Computed values

Compound  Space group  Case  Theory  Remark  Result  lab value
Nb2Mn3Rh  P63/mmc  -  DFT-PBEsol  -  density of states within about 0.4 eV of the Fermi level 1.101 states/eV per atom  -
potassium tetrahydridozincate  I4/mmm  -  LAK  -  mean electron effective mass 0.40 electron masses  -
C$_{20}$H$_{8}$I$_{2}$Mn$_{2}$O$_{8}$S$_{2}$  P$\bar{1}$  -  DFT-r2SCAN  doubtful  hole mass (harmonic mean over directions) 3.361 m_e  -
Hf2 Pt2 S3 Se5  P3m1  at p = 4 GPa  rev-vdW-DF2  -  volume 20.4 Å³ per atom  -
Pd$_{2}$AuAl intermetallic  P4/mmm  -  SOGGA  -  bulk modulus 187 GPa  -
Ni2CoCuIn8  P422  -  DFT-PBEsol  -  bulk modulus 89 GPa  -
Nb3PbO6  P6322  -  DFT-r2SCAN  -  density of states within about 0.4 eV of the Fermi level 0.424 states/eV per atom  -
Bi2 Ge3 Se6  R3m  at p = 1.5 GPa  rev-vdW-DF2  -  volume 24.8 Å³ per atom  -
Ti2Rh2ZnGa  C2/m  -  DFT (LDA)  -  density of states within about 0.2 eV of the Fermi level 0.612 states/eV per atom  -
ZrNbO$_{4}$ (zirconium niobium oxide)  R$\bar{3}$m  -  SevenNet-l3i5 (machine-learned potential)  -  lowest optical phonon at the zone centre (negative if imaginary) 89.74 cm⁻¹  -
Ruddlesden-Popper distrontium stannate  I4/mmm  at p = 1.5 GPa  LAK  -  volume 14.9 Å³ per atom  -
half-Heusler VCoGe  -  -  DFT (LDA)  -  computed band gap 0.65 eV  -
ZrTi$_{2}$Pt$_{3}$Si$_{3}$ (zirconium titanium platinum silicide)  P3m1  -2% (0001) biaxial strain  GLLB-SC  -  computed band gap 1.56 eV  -
LuNbO4  I41/amd  -  DD-PBE0  -  computed smallest direct gap 6.422 eV; median energy of the optical transitions 10.87 eV  -
Co$_{2}$NiSn intermetallic  P4/mmm  -  optB86b-vdW  -  net magnetic moment 0.53 μB per atom  -
TiW2CrN4  P3m1  -3.6% biaxial strain in the (0001) plane, other dimensions held  DFT-PBEsol  -  density of states within about 0.4 eV of the Fermi level 0.446 states/eV per atom; energy relative to the unstrained cell 72.38 meV/atom; mean in-plane stress, positive in tension -36.83 GPa  -
alpha-germanium(II) selenide  Pnma  -3% (001) biaxial strain  DFT-HSE06  -  computed smallest direct gap 1.437 eV  unstrained GeSe (Pnma): smallest direct gap 1.15 eV (single crystal, room-temperature absorption)
TiNi5  Cmmm  -1.5% biaxial strain in the (001) plane  DFT-HSE06  -  volume 10.9 Å³ per atom  -
TaCu$_{5}$ intermetallic  P4/mmm  -  DFT-HSE06  doubtful: it includes the strain energy of another functional's geometry  formation energy 0.10 eV per atom  -
In$_{3}$S$_{4}$ (indium sulfide)  Fd$\bar{3}$m  +2% (001) biaxial strain  TASK  -  density of states within about 0.4 eV of the Fermi level 0.333 states/eV per atom  -
Cd2 Hg1 S1 Te4 Zn2  P1  P1 ordering, 56% unlike pairs  DFT-HSE06  -  volume 30.4 Å³ per atom  -
Al4ZrGeS10  Amm2  -  DFT-PBEsol  doubtful  mean electron effective mass 0.74 electron masses  -
MnB  I41/amd  -  PBEsol+DMFT  -  largest lasting moment of a d shell in the paramagnet 1.318 μB; largest instantaneous moment of a d shell 2.271 μB; mass enhancement of the quasiparticles 3.154  -
Ba$_{2}$ZnO$_{3}$ (barium zinc oxide)  P$\bar{3}$m1  -  SevenNet-l3i5 (machine-learned potential)  -  formation energy -1.89 eV per atom  -
Mo$_{4}$W$_{5}$ intermetallic  C2/m  -  DFT-r2SCAN  -  computed band gap 0.00 eV  -
Mg$_{2}$HgCdTe$_{4}$ (magnesium mercury cadmium telluride)  P3m1  -  DFT-HSE06  -  formation energy -0.73 eV per atom  -
Pd3In  Pm-3m  +1.2% biaxial strain in the (110) plane  DFT-HSE06  -  computed band gap 0.00 eV  -
Ni$_{2}$SnCuIn$_{2}$ intermetallic  P$\bar{6}$m2  -  DFT-HSE06  without LO-TO splitting  highest zone-center phonon frequency 224 cm⁻¹  -
In3GaTe4  -  sheet  DFT-PBEsol  -  mean electron effective mass 0.18 electron masses  -
Hf4 O4 S3 Te1  I4mm  I4mm ordering, 43% unlike pairs  HSE06+D3  -  lattice constant a 4.867 Å; lattice constant c 16.83 Å; density 8.347 g/cm³; mean distance to the nearest neighbour 2.344 Å  -
Cd5 Pb1 Se4 Te2  P3m1  -  PET-OMat-S (machine-learned potential)  without LO-TO splitting  highest zone-center phonon frequency 176 cm⁻¹  -
As4 Hg1 Mg1 Si2  Aem2  -  DFT (LDA)  doubtful: it includes the strain energy of another functional's geometry  formation energy -0.12 eV per atom  -